Calculated properties

Si2GeN4 (P1, No. 1) (uniaxially strained by +0.5% along [010]) was studied in LDA, where its calculated smallest direct gap equals 3.858 eV.
Within GW (G₀W₀@PBE), In3BN4 (Cm) is found to have a calculated smallest direct gap of 0.553 eV.
InTe (P63/mmc) was studied in r²SCAN+D3(BJ)-ATM, where its calculated smallest direct gap equals 0.825 eV. In experiments on InTe (P63/mmc), the band gap is 1.8 eV (film, 2 layers, scanning tunnelling spectroscopy).
SiGe2N4 (P21/m, No. 11) was studied in HSE06, where its calculated smallest direct gap equals 4.577 eV.
Within PBEsol, B1 NaF (ε_biax = +2% in the (001) plane, all other strains zero) is found to have a calculated smallest direct gap of 6.175 eV. When unstrained NaF (Fm-3m) is measured, the optical gap is 10.71 eV.
Within PBEsol, vacancy-ordered double perovskite Cs2PtBr6 (Fm-3m) is found to have a calculated smallest direct gap of 1.295 eV. In experiments on it, the optical gap is 1.88 eV (powder).
Pb2TiSnO6 (P4mm, No. 99) (uniaxially strained by +1% along [001]) was studied in HSE03, where its calculated smallest direct gap equals 3.184 eV.
Within HSE06, rock-salt NaBr (Fm-3m) is found to have a calculated smallest direct gap of 5.438 eV. As measured, it has a band gap of 7.1 eV.
Within WC, KNaHI (P4mm, No. 99) is found to have a calculated smallest direct gap of 3.701 eV.
ordered Ga0.625Al0.375S (P3m1, No. 156) was studied in PBE+D3(BJ), where its calculated smallest direct gap equals 2.032 eV.
Cs2TeI6 (Fm-3m) was studied in HSE06, where its calculated smallest direct gap equals 2.343 eV.
Within PBE, CdMgSTe (R3m) (+3% biaxial strain in the (10-10) plane) is found to have a calculated smallest direct gap of 0.453 eV.